Simulation summary

Crystal  Space group  Case  Theory  Remark  Result  measured
Y3Sc2GaN6  P3m1  -  PET-OMat-S (machine-learned potential)  -  formation energy -1.49 eV per atom  -
TmCo3Ag2  P6/mmm  -  PBEsol  -  net magnetic moment 0.72 μB per atom  -
InBAsSb  R3m  -  r²SCAN  -  volume 23.2 Å³ per atom  -
C14 ZrMn2  P6_3/mmc  -  PBEsol  -  formation energy -0.23 eV per atom  formation enthalpy = -66.6 kJ/mol (high-temperature drop calorimetry)
Sm3NiCrO8  P-1  -  PBE+U  -  formation energy -2.80 eV per atom  -
Mo2SSe3  -  two-dimensional structure  HSE06@PBE  doubtful  electron affinity 3.28 eV  -
SbAlAs2  P3m1  -  PET-OMat-S (machine-learned potential)  -  lowest optical phonon at the zone centre (negative if imaginary) 62.87 cm⁻¹  -
3C-GaP  -  -3% (001) biaxial strain  GFN1-xTB (tight binding)  without LO-TO splitting  highest zone-center phonon frequency 318 cm⁻¹  unstrained GaP (F-43m): highest zone-centre phonon = 364.2 cm⁻¹ (far-infrared ellipsometry)